Ca2CuFeO3Se (P4/nmm): theory against experiment

Lattice constant c: calculated: DFT (PBEsol) 15.16 Å | experiment: 15.303 Å (powder XRD)
Lattice constant a: calculated: DFT (PBEsol) 3.796 Å | experiment: 3.861 Å (powder XRD); 3.864 Å (300 K, synchrotron powder X-ray diffraction)